DFT results

Compound, Space group, System, Theory, Remark, Result, lab value
K₂NaFeO₃, "Cmme, orthorhombic", "Br atom occupying an O lattice site (next to 1 Fe), on 1 of 12 sublattice sites", r²SCAN+rVV10, -, substitutional energy 1.39 eV, -
Ni9In2Sb, P4/mmm, "neutral In vacancy, 48-atom cell, from the pure elements", SOGGA, doubtful: it includes the strain energy of another functional's geometry, defect formation enthalpy ΔHf 3.51 eV, -
Au₃SnSb₂, "I4/mmm, tetragonal", -, HSE06, -, N(E) within ~0.2 eV of EF 0.339 states/eV per atom, -
KTlSe₃, "Cmc2₁, orthorhombic", "(110) facet, 6.0 Å thin film", PBEsol, -, theoretical VBM–CBM gap 1.35 eV, -
BaSe₃, "Cmcm, orthorhombic", -, r²SCAN+D4, -, mean atomic volume 33.5 Å³/atom, BaSe3 (P-421m): volume = 28.15 Å³/atom (diffraction)
Sn₄BiTe₅, "I4/m, tetragonal", "S atom occupying a Te lattice site (next to 1 Bi and 5 Sn), on 1 of 15 sublattice sites", LDA, -, substitutional energy -0.18 eV, -
Ag2Cu, P4/nmm, "(101) surface, 8.2 Å film", HSE06, doubtful: it includes the strain energy of another functional's geometry, specific surface energy 0.99 J/m², -
WRh₂Co, -, "(100)-oriented film, ~8 Å thick ({0001} of the parent hexagonal lattice), outermost Co replaced by Ir", HSE06, -, theoretical VBM–CBM gap 0.00 eV, -
Pb₆SSe₂Te₃, "P3m1, trigonal", "I atom occupying a Se lattice site (site 2 of 2), on 1 of 8 sublattice sites", r2SCAN, -, theoretical maximum gap around the Fermi energy 0.740 eV; theoretical energy gap between occupied and unoccupied states 0.000 eV, -
HfRuSb, "F4̄3m, cubic", "neutral Hf on the Sb site, supercell size: 24 atoms, reference: pure elements", LDA, doubtful: it includes the strain energy of another functional's geometry, defect formation enthalpy ΔHf 0.13 eV, -
Hg3ZnTe4, R3m, "(11-20) surface, 6.8 Å film", HSE06, -, IP 5.42 eV, -
ordered Ga₀.₂Al₀.₈As₀.₈Sb₀.₂, "I4̄m2, tetragonal", "(100) facet, 6.1 Å thin film", r2SCAN, -, IP 5.10 eV, -
Y₂RuFe₃, "P6₃/mmc, hexagonal", "(101̄0) facet, 4.4 Å thin film", HSE06, -, N(E) within ~0.2 eV of EF 0.465 states/eV per atom; degree of spin polarisation around EF 2.50 %; highest spin magnetic moment among all atomic sites 3.148 Bohr magnetons, -
NiZn₁₃, "C2/m, monoclinic", -, PET-OMat-S (machine-learned potential), -, mean atomic volume 14.6 Å³/atom, -
NbRu₅Si₄, "P4/mmm, tetragonal", "(101) facet, 8.6 Å thin film", TM, doubtful: it includes the strain energy of another functional's geometry, specific surface energy 3.29 J/m², -
scheelite SrWO4, I41/a, "Hf substituting for W, 12.5% Hf", r2SCAN, -, net spin magnetization integrated over the cell 2 Bohr magnetons; highest spin magnetic moment among all atomic sites 0.403 Bohr magnetons, -